Crystal & Space group & Case & Functional & Remark & Result & expt. \\
\hline
NiCu₃ & Pmmm & (110) surface plane, film 8.2 angstroms in thickness & PBE & doubtful: it includes the strain energy of another functional's geometry & surface energy σ 1.8 J/m^2 & - \\
H2FeO2 & - & sheet & PBEsol & doubtful: the moment doesn't fit the electron count, so bands are partly filled on this k-mesh & largest atomic spin magnetic moment 3.610 Bohr magnetons & - \\
ordered GaAs₀.₂Sb₀.₈ & Imm2 & - & MACE-MPA-0 (machine-learned potential) & - & wavenumber of the lowest-lying optical phonon at the Brillouin zone centre (negative if imaginary) 45.95 cm-1 & - \\
ordered Cd₀.₂Hg₀.₂Zn₀.₆S & R3m & (11-20) surface plane, film 3.9 angstroms in thickness & PBE & - & IP 6.0 eV & - \\
millerite (NiS) & R3m & (11-20) surface plane, film 14.1 angstroms in thickness & PBE & - & calculated energy gap 0.0 eV & bulk NiS (hexagonal NiAs-type, low-temperature phase, P63/mmc): band gap 0.15 eV (single crystal, optical reflectivity) \\
YAl₄N₅ & C2/m & (100) surface plane, film 17.4 angstroms in thickness & PBEsol & - & electron affinity χ 5.0 eV & - \\
Cd2Br3Cl & Fmm2 & - & SevenNet-l3i5+D3(BJ) (machine-learned potential) & - & highest Γ-point phonon frequency of the simulation cell 234.1 cm-1; mixing energy relative to CdCl₂ and CdBr₂ in the P-4m2 structure 1.822 meV/atom & - \\
MoRu₃ & P6₃/mmc & V(Mo)⁰ center, calculated in a cell of 24 atoms & r²SCAN & - & average nearest-neighbor outward relaxation at the defect site -0.035 Å; maximum atomic displacement in the host lattice 0.093 Å & - \\
ordered Sn₀.₇₅Ge₀.₂₅S₁.₂₅Se₀.₇₅ & P1 & - & SevenNet-l3i5 (machine-learned potential) & - & volume 25 Å3/atom & - \\
MgPb & Pmma & (001) surface, 5.3 Å film & PBEsol & - & WF 4.0 eV & - \\
SnBiSbTe₄ & - & Sn(Bi)⁰ center in a sheet, calculated in a cell of 28 atoms & HSEsol & doubtful & total spin moment m_s of the cell 0.498 Bohr magnetons; largest atomic spin magnetic moment 0.054 Bohr magnetons & - \\
Sr2TiSnO6 & I4/m & (100) surface, 11.2 Å film & PBEsol & - & electron affinity χ 3.6 eV & - \\